Computed values

[PET-OMat-S (machine-learned potential)] BaRhNiGa2 in I-4m2: elastic tensor component C44 = 33.66 GPa, Poisson's ratio (Hill) = 0.303, polycrystalline longitudinal sound velocity = 3.492 km s⁻¹, transverse acoustic velocity vT in polycrystalline form = 1.858 km s⁻¹, Debye temperature derived from elastic moduli = 223.9 K
[OFR2] orthorhombic La₄Se₃O₄ in Amm2, #38: enthalpy of formation = -3.02 eV per atom
[MACE-MPA-0+D3(BJ) (machine-learned potential)] Cs2PbZn2Te4 in C2/m: minimum optical phonon frequency ω_min at the Γ point (imaginary modes negative) = 34.31 cm-1
[HISS+SOC] trigonal ordered Ti₀.₅Zr₀.₅Se₀.₅Te₁.₅ in P3m1, #156, on the lattice of TiMoSeTe3: calculated Eg = 0.00 eV
[HSE06] orthorhombic Ti₄RhCu in Cmmm, #65: density of states within about 0.2 eV of the Fermi energy = 0.349 states/eV per atom, polycrystalline shear modulus in the Voigt-Reuss-Hill approximation = 73.18 GPa, E_Hill = 190.3 GPa, Poisson's ratio (Hill) = 0.300, polycrystalline longitudinal sound velocity = 6.261 km s⁻¹, transverse acoustic velocity vT in polycrystalline form = 3.346 km s⁻¹
[LDA] orthorhombic BaMgS₂ in Cmcm, #63: atomic volume = 25.1 Å3/atom
[PBEsol] monoclinic CsTl₂InBr₄ in P2/m, #10: calculated Eg = 1.93 eV
[r²SCAN] orthorhombic ordered Sn₀.₅Ge₀.₅ in Cmcm, #63, on the lattice of AlGe: calculated Eg = 0.00 eV
[r²SCAN] orthorhombic PdSi₂ in Pnnm, #58: ρ = 5.685 g/cm³, average nearest-neighbor distance = 2.399 Å, a = 5.762 Å, b-axis length = 5.963 Å, c = 2.764 Å, mean bond length between the Pd site and its 8 nearest neighbours = 2.546 Å
[PBEsol] trigonal Mg₂HgZn₃S₆ in P3m1, #156: elastic tensor component C13 = 44.41 GPa, elastic tensor component C33 = 117.6 GPa, elastic tensor component C44 = 18.87 GPa, Poisson's ratio (Hill) = 0.345, polycrystalline longitudinal sound velocity = 4.839 km s⁻¹, transverse acoustic velocity vT in polycrystalline form = 2.353 km s⁻¹
[PET-OMat-S (machine-learned potential)] Sn3SeS in Cmcm: minimum optical phonon frequency ω_min at the Γ point (imaginary modes negative) = -58.91 cm-1
[MACE-MPA-0 (machine-learned potential)] tetragonal HfV₃P₂ in I4mm, #107: enthalpy of formation = -0.85 eV per atom
[r2SCAN+rVV10] magnesium titanium trioxide perovskite in Pnma, #62: atomic volume = 9.8 Å3/atom [experimental value: MgTiO3 (R-3): volume = 10.25 Å³/atom (diffraction)]
[PET-OMat-S (machine-learned potential)] orthorhombic HfTaW₂Si₂ in Fmm2, #42: minimum optical phonon frequency ω_min at the Γ point (imaginary modes negative) = 93.32 cm-1
[PBEsol] In3Al2P5 in I-4m2, +1% biaxial strain in the (001) plane: atomic volume = 23.5 Å3/atom
[PBEsol+SOC] tetragonal HfIr in P4/mmm, #123: density of states within about 0.2 eV of the Fermi energy = 0.733 states/eV per atom, ⟨vF⟩ = 5.136 10⁵ m/s